Calculated properties

r2SCAN gives monoclinic Co3Sn3Si [Cm, monoclinic] ((001) plane strained biaxially by +2%) a longest distance from Co to its first shell of neighbours of 2.999 Å and a strain normal to the (001) plane of -2.556 %.

PBEsol gives trigonal Ga6PAs2Sb3 [P3m1, trigonal] a bulk modulus of 60 GPa.

PBEsol gives tetragonal Cs2RbBr3 [I4/mmm, tetragonal] a formation energy of -2.08 eV per atom.

PBE predicts that cubic Mg3ZnO4 [Pm-3m, cubic] (remark: without LO-TO splitting) has a highest zone-center phonon frequency of 506 cm⁻¹.

revPBE+SOC gives trigonal InBSb2 [P3m1, trigonal] a density of states within about 0.2 eV of the Fermi level of 0.256 states/eV per atom and a mean Fermi velocity of 4.528 10⁵ m/s.

MACE-MPA-0 (machine-learned potential) gives monoclinic MgHfSi2O7 [C2, monoclinic] (remark: without LO-TO splitting) a highest zone-center phonon frequency of 1093 cm⁻¹.

PBE predicts that Sr2NI [R-3m] has a lowest optical phonon at the zone centre (negative if imaginary) of 60.53 cm⁻¹.

PBE gives trigonal HfGe [P-3m1, trigonal] a lowest optical phonon at the zone centre (negative if imaginary) of 86.22 cm⁻¹.

optB86b-vdW gives rock-salt lead(II) sulfide (remark: without LO-TO splitting) a highest zone-center phonon frequency of 82 cm⁻¹. As measured, it has a highest zone-centre phonon of 65.04 cm⁻¹ (300 K, zone-centre TO phonon).

PBEsol predicts that rhombohedral BaAl2ZrO6 [R32, rhombohedral] has a volume of 10.7 Å³ per atom.

BLYP gives orthorhombic HfV3O8 [Pmmm, orthorhombic] ((001) plane strained biaxially by +4.5%) (remark: doubtful) a density of states within about 0.4 eV of the Fermi level of 0.572 states/eV per atom and a spin polarisation near the Fermi level of 99.28 %.

PBEsol predicts that a sheet of BiSbSeTe2 (+4% biaxial strain in its plane) (remark: doubtful) has an electron affinity of 5.07 eV.

PET-OMAD-S (machine-learned potential) predicts that MoAg [Cmmm] has a volume of 15.7 Å³ per atom.

r2SCAN gives rhombohedral HfTa2MoC4 [R3m, rhombohedral] (uniaxial strain ε = -3% along [1-100]) a volume of 11.0 Å³ per atom.

r2SCAN gives rhombohedral Sr3Mn10O17 [R-3m, rhombohedral] a net magnetic moment of 1.40 μB per atom.

SCAN predicts that HfTiN2 [P4/mmm] (at 2 GPa) has a density of states within about 0.2 eV of the Fermi level of 0.386 states/eV per atom and a mean Fermi velocity of 7.804 10⁵ m/s.

PW91 gives RhPtAl2 [C2/m] a volume of 14.9 Å³ per atom.

PET-OMAD-S (machine-learned potential) predicts that orthorhombic W3Hf5Si6Ge2 [Pmm2, orthorhombic] (uniaxial strain ε = +2.4% along [010]) has a volume of 16.6 Å³ per atom.

PBEsol predicts that tetragonal CuIn2 [I4/mmm, tetragonal] has a density of states within about 0.2 eV of the Fermi level of 0.386 states/eV per atom and a mean Fermi velocity of 11.78 10⁵ m/s.

PBEsol gives tetragonal LiAuSb [P4/nmm, tetragonal] a formation energy of -0.19 eV per atom.

r²SCAN+D4 gives simple cubic arsenic a volume of 19.5 Å³ per atom. Experimentally, As (R-3m) has a volume of 21.53 Å³/atom (diffraction).

rev-vdW-DF2 predicts that monoclinic MnPS3 (manganese phosphorus trisulfide) [C2/m, monoclinic] has a shortest distance from Mn to its first shell of neighbours of 2.569 Å and a longest distance from Mn to its first shell of neighbours of 2.576 Å.

PBE+U predicts that orthorhombic PbVBO4 [Cmce, orthorhombic] has a largest spin moment on one atom of 1.910 μB.

HSE06@PBE gives tetragonal ZrWO5 [I4mm, tetragonal] a calculated smallest direct gap of 3.203 eV.